DFT results

Compound	Symmetry	measured	Theory	Average volume per atom [Å³/atom]
Pd	Fm-3m	volume = 14.71 Å³/atom (diffraction)	GFN1-xTB (tight binding)	15.8